Computed values

## Ti2N (I41/amd), on the lattice of Mo2N
PBE results
density of states within about 0.2 eV of the Fermi energy: 0.592 states/eV per atom

## orthorhombic barium nickel gallium oxide Ba4Ni2Ga2O9 (Fmmm, no. 69)
PBE+U results
maximum atom-resolved spin moment: 1.650 Bohr magnetons

## rock-salt YN, under uniaxial strain of +1.6% in the [110] direction
PET-OMat-S+D3(BJ) (machine-learned potential) results
remark: without LO-TO splitting
ω_max(Γ): 210 1/cm

## trigonal TaNbCN (P3m1, no. 156), +2.4% equibiaxial strain in (0001), other strain components zero
PBEsol results
mean NN distance: 2.230 Å
shortest Nb–neighbor distance in the first coordination shell: 2.226 Å
maximum first-shell bond length around niobium: 2.264 Å

## trigonal titanium molybdenum carbide TiMoC (P3m1, no. 156)
r²SCAN results
formation energy: -0.55 eV atom⁻¹

## hexagonal hafnium zirconium nitride HfZr5N6 (P-6m2, no. 187), (10-10)-plane biaxial strain: -1%
r²SCAN results
lattice parameter c: 16.28 Å
mass per unit volume: 8.427 g/cm3
mean NN distance: 2.267 Å
shortest Zr–neighbor distance in the first coordination shell: 2.272 Å
maximum first-shell bond length around zirconium: 2.302 Å
ε⊥ (normal to the (10-10) plane): 0.526 %

## orthorhombic Al3AsSb2 (Imm2, no. 44)
revPBE+D3(BJ) results
longitudinal sound speed in the polycrystalline material: 5.027 km s⁻¹
vt (polycrystal): 2.788 km s⁻¹
θD^el: 310.3 K

## rhombohedral ordered In0.6Ga0.4Sb (R3m, no. 160)
PBEsol results
theoretical band gap: 0.00 eV

## Heusler VFe2Al
PET-OMat-S (machine-learned potential) results
volume per atom: 11.6 Å³/atom

## trigonal lead cadmium iodide PbCdI4 (P3m1, no. 156)
PET-OMAD-S+D3(BJ) (machine-learned potential) results
volume per atom: 34.7 Å³/atom

## rhombohedral Cs3LuCl3Br3 (R3m, no. 160), 1 GPa
PBE0@PBE results
theoretical band gap: 6.47 eV

## monoclinic SnGeSeTe (Pm, no. 6), 0.5 GPa
TASK results
theoretical direct band gap: 1.036 eV

## hexagonal titanium tantalum nitride TiTaN2 (P-6m2, no. 187), 2 GPa
SCAN results
density of states within about 0.2 eV of the Fermi energy: 0.419 states/eV per atom
Fermi-surface average of vF: 3.982 10⁵ m/s

## trigonal ordered Sn0.25Si0.75 (P3m1, no. 156), (0001)-plane biaxial strain: -0.8%
GFN1-xTB (tight binding) results
strain energy: 1.435 meV atom⁻¹
mean in-plane normal stress in the tension-positive convention: -1.211 GPa

## trigonal indium gallium aluminum arsenide InGaAlAs3 (P3m1, no. 156), +5.4% [0001]/[11-20] shear strain
PBE results
strain energy: 6.855 meV atom⁻¹
shear stress σs: 1.582 GPa

## monoclinic ordered CGe2.5Si2.5 (Pm, no. 6)
PBE0 results
theoretical band gap: 0.00 eV

## SrZrO3 (Pnma)
PBE results
mass per unit volume: 5.317 g/cm3
mean NN distance: 2.199 Å
lattice parameter a: 5.882 Å
b-axis length: 8.264 Å
lattice parameter c: 5.830 Å
shortest Zr nearest-neighbor distance: 2.114 Å
lab value: density 5.52 g/cm³ (theoretical (X-ray) density, alternative report), a = 4.101 Å (perovskite, on the paper's own axes)

## monoclinic intermetallic Ni4Ag3In3 (P2/m, no. 10)
PBE results
theoretical band gap: 0.00 eV

## trigonal ordered WSe0.25Te1.75 (P3m1, no. 156), (0001)-plane biaxial strain: +2%
rev-vdW-DF2 results
mean in-plane normal stress in the tension-positive convention: 3.006 GPa

## 8H-SiC (P6_3mc, no. 186), (10-10)-plane biaxial strain: +1.6%
PET-OMAD-S (machine-learned potential) results
volume per atom: 10.6 Å³/atom
lab value: unstrained SiC (8-layer polytype, P63mc): volume 10.34 Å³/atom (diffraction)

## rhombohedral silver lutetium sulfide AgLuS2 (R-3m, no. 166)
PET-MAD-S 1.6 (machine-learned potential) results
Hill shear modulus: 15.78 GPa
Hill Young's modulus EH: 44.58 GPa
elastic constant C11: 141.1 GPa
elastic constant C12: 63.34 GPa
elastic constant C13: 65.62 GPa
elastic constant C33: 102.5 GPa

## cubic lanthanum carbide LaC6 (Pm-3m, no. 221)
PBEsol results
lowest Γ-point phonon frequency excluding acoustic modes (imaginary reported as negative): -693.3 1/cm

## orthorhombic Ti2Mo2Ge3Si5 (Amm2, no. 38)
r²SCAN results
mass per unit volume: 6.234 g/cm3
mean NN distance: 2.632 Å
lattice parameter a: 9.241 Å
b-axis length: 4.610 Å
lattice parameter c: 8.078 Å
average distance from the Ti site to its 10 nearest neighbors: 2.668 Å

## trigonal Sc2Ge2S5 (P-3m1, no. 164)
rev-vdW-DF2 results
harmonic average of the effective mass of holes over crystal directions: 0.554 m0